DFT results

Compound, Space group, System, Functional, Result, experimental value
orthorhombic TlCuHfSe3, Cmcm, "Zn_{Cu}, 1 of 6 replaced", PBEsol, substitution energy 0.15 eV, -
Li3VOF5, P1, -, r²SCAN+rVV10, maximum spin magnetic moment on a single atom 0.802 μ_B, -
spinel CdCr2S4, Fd-3m, -, r2SCAN, maximum spin magnetic moment on a single atom 3.072 μ_B, "ordered moment 3 μB (normal cubic spinel, single crystal, for Cr, 2 K, SQUID magnetometry)"
rhombohedral SrCaNF, R3m, "(11-20) surface plane, 9.0 Å thick", HSE06, theoretical minimum direct band gap 1.439 eV, -